First-principles data

## monoclinic UO$_2$(IO$_3$)$_2$ [P2$_1$/c]
r²SCAN shifted to the HSE06 gap results
optical absorption edge at 1 μm⁻¹ (direct transitions only): 4.32 eV
calculated absorption onset relative to the band gap: 0.12 eV
optical absorption edge at 10 μm⁻¹ (direct transitions only): 4.40 eV
optical absorption coefficient for vertical transitions at a wavelength of 589 nm: 0.00 per μm
η$_{max}$ of an ideal 0.5 μm thick solar cell (direct transitions only): 0.0 %

## Li4FeVTe2O12 [P1]
r²SCAN+U results
number of 3d electrons per iron atom in filled states: 5.6
occupied Fe 3d band center relative to the valence band maximum: -5.50 eV
number of 3d electrons per vanadium atom in filled states: 2.8
occupied V 3d band center relative to the valence band maximum: -3.99 eV
number of 5s electrons per tellurium atom in filled states: 0.7
occupied Te 5s band center relative to the valence band maximum: -9.66 eV

## YInO3 [P63cm]
HSE06 results
calculated minimum direct band gap: 3.87 eV
calculated electronic band gap E$_g$ with SOC included: 3.57 eV
measured: band gap = 3.8 eV (powder, diffuse reflectance edge)

## tetragonal Sc$_4$MnRh$_5$ [P4/mmm]
r²SCAN results
net magnetization: 0.5 μB/atom